Formula, Space group, Theory, Calculated VBM–CBM gap [eV], lab value
intermetallic URuAl, "P-62m, no. 189", r2SCAN meta-GGA, 0.0, "band gap = 0 eV (a metal, no gap)"
cubic MoF6, Im-3m, r2SCAN+rVV10, 4.7, -
intermetallic Mg8InGa2, "C2/m, no. 12", r2SCAN meta-GGA, 0.0, -
intermetallic La3MgCo, "Pm-3m, no. 221", r2SCAN meta-GGA, 0.0, -